Simulation summary

At the HSE06+BSE level, the potassium sodium lanthanum fluoride K2NaLaF6 in I4/m, tetragonal (remark: doubtful) shows a binding energy of the lowest direct exciton of 2.777 eV, an energy of the lowest bright exciton of 6.530 eV and a refractive index at 589 nm with excitons of 1.482.

At the r2SCAN+SOC level, intermetallic Mg4Sn3 in Immm, orthorhombic (remark: doubtful: it includes the strain energy of another functional's geometry) shows a formation energy of -0.08 eV per atom.

According to PBEsol, intermetallic Ni2Co2PtAl5 in C2/m, monoclinic has a mean distance from the Ni site to its 14 nearest neighbours of 2.668 Å.

According to r2SCAN, Sr2MgAl3 in Cm has a lattice constant a of 11.51 Å, a lattice constant b of 4.831 Å, a lattice constant c of 8.009 Å, a density of 2.888 g/cm³, a mean distance to the nearest neighbour of 2.966 Å and a β of the conventional cell of 133.6 °.

At the r2SCAN+rVV10 level, MoPt4S6Se4 in P3m1, trigonal (remark: doubtful: two programs disagree under rev-vdW-DF2) shows a lattice constant c of 27.23 Å.

At the MS1 level, YBrClI in P-1, triclinic shows a theoretical smallest direct gap of 3.117 eV.

At the CHGNet 0.3.0 (machine-learned potential) level, intermetallic InTa3Bi5 in P6/mmm, hexagonal (-2% biaxial strain in the (10-10) plane) shows an energy relative to the unstrained cell of 3.199 meV/atom and a mean in-plane stress, positive in tension of -0.904 GPa.

According to SevenNet-l3i5 (machine-learned potential), intermetallic V2Fe3Ni4 in C2/m, monoclinic (remark: without LO-TO splitting) has a highest zone-center phonon of 284 cm⁻¹.

At the MACE-MPA-0 (machine-learned potential) level, intermetallic ZrCo5 in Cmmm, orthorhombic shows a formation energy of -0.06 eV per atom.

At the rVV10 level, the niobium tungsten molybdenum sulfide NbWMoS6 in P3m1, trigonal (-3% uniaxial strain along [11-20]) shows a density of states within about 0.2 eV of the Fermi level of 0.307 states/eV per atom, an energy relative to the unstrained cell of 10.32 meV/atom and a uniaxial stress, positive in tension of -6.008 GPa.

According to HSE06, PtTlSe in C2/m has a theoretical band gap of 0.00 eV.

At the HSE06 level, Ru2As2TeSe in P-1, triclinic (at 2 GPa) shows a longest distance from Ru to its first shell of neighbours of 2.879 Å and a change in volume of -1.313 %.

According to PET-OMat-S (machine-learned potential), cubic strontium ferrate(IV) (+2% biaxial strain in the (001) plane, other dimensions held) has an energy relative to the unstrained cell of 8.463 meV/atom and a mean in-plane stress, positive in tension of 5.379 GPa.

According to WC, the iron arsenide Fe3As in P6_3/mmc, hexagonal (spins 120° order) has a magnetic moment of 0.00 μB per atom.

At the HSE06 level, TaW6Ru in P4/mmm shows a density of states within about 0.2 eV of the Fermi level of 0.524 states/eV per atom.

According to PBEsol+DMFT, the iron aluminum silicide Fe5Al2Si in Fmmm, orthorhombic has a largest lasting moment of a d shell in the paramagnet of 2.050 μB and a largest instantaneous moment of a d shell of 2.418 μB.

At the HSE06 level, In3Al3Sb2As4 in P3m1 shows a theoretical smallest direct gap of 0.831 eV and a median energy of the optical transitions of 4.348 eV.

At the r2SCAN level, intermetallic Mn2Ga5 in P4/mbm, tetragonal (+1.2% biaxial strain in the (110) plane) (remark: doubtful) shows a volume of 15.2 Å³ per atom. In the lab, unstrained Mn2Ga5 (P4/mbm) shows a volume of 15.19 Å³/atom (293 K, diffraction).

At the SOGGA level, TaTiCo2 in Pmmm (Pmmm order) shows a density of states within about 0.4 eV of the Fermi level of 1.218 states/eV per atom, a spin polarisation near the Fermi level of 1.19 % and a largest spin moment on one atom of 1.137 μB.

At the PET-MAD-S 1.6 (machine-learned potential) level, the hafnium gallium carbide Hf2Ga2C in R-3m, rhombohedral shows a lowest optical phonon at the zone centre (negative if imaginary) of 71.76 cm⁻¹.

According to HSE06, the indium bismuth selenide In2BiSe in Imma, orthorhombic (remark: doubtful: it includes the strain energy of another functional's geometry) has a formation energy of -0.19 eV per atom.

At the LDA level, C12H32N2S9 in C2, monoclinic (remark: doubtful) shows an electron effective mass of 5.03 electron masses.

According to vdW-DF3-opt1, AuSbTe2 in Cmmm (remark: doubtful) has a mean Fermi velocity of 8.783 10⁵ m/s.

At the SevenNet-l3i5 (machine-learned potential) level, the strontium lead niobium oxide SrPbNb4O12 in P2/m, monoclinic shows a lowest optical phonon at the zone centre (negative if imaginary) of -27.18 cm⁻¹.

At the GFN1-xTB (tight binding) level, Bi2Te3 in P-3m1 (-2% biaxial strain in the (0001) plane) shows an energy relative to the unstrained cell of 3.954 meV/atom and a mean in-plane stress, positive in tension of -1.081 GPa.

At the HLE16 level, Ag2SbAlTe4 in C2, monoclinic shows a theoretical band gap of 1.31 eV.

At the PBEsol level, FeCo10Ni in Pmm2 shows a formation energy of 0.01 eV per atom.

According to r2SCAN, Cu2CdGeTe4 in I-42m, tetragonal (-1.2% biaxial strain in the (001) plane) has an energy relative to the unstrained cell of 1.736 meV/atom and a mean in-plane stress, positive in tension of -0.777 GPa.

According to LDA, Ti2Ru4Ni2Al3Si in I4mm (-3% biaxial strain in the (001) plane) has a density of states within about 0.4 eV of the Fermi level of 0.492 states/eV per atom.

At the WC level, Sc2FeCo3 in R-3m (+1.6% biaxial strain in the (0001) plane, other dimensions held) shows a magnetic moment of 0.66 μB per atom.

According to GW (G0W0@HSE06), Mg4SSe2Te in Ama2, orthorhombic has a theoretical band gap of 3.43 eV.

According to AK13, the barium strontium oxide Ba2SrO3 in C2/m, monoclinic (C2 order) (remark: doubtful) has an electron effective mass of 0.64 electron masses.